Q: What does r2SCAN give for Al2S2Te (I41md) (remark: without LO-TO splitting)?
A: The highest optical phonon frequency at Γ is 480 cm-1.

Q: What does r2SCAN give for zinc metasilicate (Amm2) (remark: without LO-TO splitting)?
A: The highest optical phonon frequency at Γ is 1003 cm-1.

Task: estimate the PBEsol result for cobalt hafnium silicide (Co2HfSi2) (I4/mmm) (remark: without LO-TO splitting).
Answer: highest optical phonon frequency at Γ 536 cm-1

Task: estimate the PET-OMAD-S+D3(BJ) (machine-learned potential) result for Sn3Ti2S7Se3 (P3m1) (remark: without LO-TO splitting).
Answer: highest optical phonon frequency at Γ 368 cm-1

Task: estimate the rVV10 result for Hf3S4Se2 (P3m1) (remark: without LO-TO splitting).
Answer: highest optical phonon frequency at Γ 312 cm-1

Q: What does HSE06+D3 give for BaOBr (C2/m) (remark: without LO-TO splitting)?
A: The highest optical phonon frequency at Γ is 879 cm-1.

Q: What does PBEsol give for NbW4Mo (C2/m) (-3% uniaxial strain along [010]) (remark: without LO-TO splitting)?
A: The highest optical phonon frequency at Γ is 271 cm-1.

Task: estimate the HSE06 result for Zn3BeSe2Te2 (Pmm2) (remark: without LO-TO splitting).
Answer: highest optical phonon frequency at Γ 483 cm-1

Task: estimate the r2SCAN result for galena (lead sulfide) (uniaxial [110] strain of +0.5%) (remark: without LO-TO splitting).
Answer: highest optical phonon frequency at Γ 43 cm-1
Measurements on unstrained PbS (Fm-3m) find a highest zone-centre phonon of 65 cm⁻¹ (at 300 K).

Task: estimate the vdW-DF-cx result for ScPdAs (F-43m) (remark: without LO-TO splitting).
Answer: highest optical phonon frequency at Γ 227 cm-1

Task: estimate the r2SCAN result for cadmium cyanamide (I-42d) ((100) plane strained biaxially by -1.5%) (remark: without LO-TO splitting).
Answer: highest optical phonon frequency at Γ 2080 cm-1

Q: What does HSE06 give for HfAu4 intermetallic (I4/m) (remark: without LO-TO splitting)?
A: The highest optical phonon frequency at Γ is 139 cm-1.

Task: estimate the r2SCAN result for β-beryllium oxide (+2% strain along [110], no Poisson relaxation) (remark: without LO-TO splitting).
Answer: highest optical phonon frequency at Γ 985 cm-1
Measurements on unstrained BeO (bromellite, P63mc) find a highest zone-centre phonon of 1097 cm⁻¹ (Raman).

Task: estimate the PET-OMAD-S (machine-learned potential) result for strontium zinc silicide (Sr2ZnSi) (Amm2) (remark: without LO-TO splitting).
Answer: highest optical phonon frequency at Γ 258 cm-1

Task: estimate the rVV10 result for ZnPS3 (C2/m) (remark: without LO-TO splitting).
Answer: highest optical phonon frequency at Γ 525 cm-1
Experimentally, it has a highest zone-centre phonon of 577.8 cm⁻¹ (295 K, Raman).

Task: estimate the PBEsol result for cesium calcium sulfide (Cs2CaS2) (Ibam) (remark: without LO-TO splitting).
Answer: highest optical phonon frequency at Γ 309 cm-1

Task: estimate the BEEF-vdW result for RuNiGaMg intermetallic (Pmmm) (remark: without LO-TO splitting).
Answer: highest optical phonon frequency at Γ 353 cm-1

Q: What does PET-MAD-S 1.6 (machine-learned potential) give for tungsten molybdenum nitride (W3MoN4) (Pm) (remark: without LO-TO splitting)?
A: The highest optical phonon frequency at Γ is 719 cm-1.

Task: estimate the HSE06 result for Sc3GeSe2 (Immm) (uniaxial [100] strain of +3%) (remark: without LO-TO splitting).
Answer: highest optical phonon frequency at Γ 262 cm-1

Q: What does GFN1-xTB (tight binding) give for Si2Ge3C (Imm2) (under biaxial strain of +1% in the (001) plane, other dimensions fixed) (remark: without LO-TO splitting)?
A: The highest optical phonon frequency at Γ is 480 cm-1.

Task: estimate the PET-MAD-S 1.6 (machine-learned potential) result for Hf2Si (I4/mcm) (-2% uniaxial strain along [110]) (remark: without LO-TO splitting).
Answer: highest optical phonon frequency at Γ 331 cm-1

Task: estimate the LDA result for ScNaTe2 (P-3m1) (remark: without LO-TO splitting).
Answer: highest optical phonon frequency at Γ 261 cm-1

Q: What does LDA give for sodium nitride (Pm-3m) (remark: without LO-TO splitting)?
A: The highest optical phonon frequency at Γ is 408 cm-1.

Q: What does r2SCAN give for Zn4Cd2S5Se (R3m) (remark: without LO-TO splitting)?
A: The highest optical phonon frequency at Γ is 342 cm-1.